compound & space group & expt. & method & volume [Å³ per atom] \\
\hline
NbRbO$_{3}$ & R3m & NbRbO3 (P-1): volume = 17.27 Å³/atom (diffraction) & vdW-DF2 & 14.8 \\
V$_{2}$Mo & I4$_{1}$/amd & - & PET-OMat-S (machine-learned potential) & 14.3 \\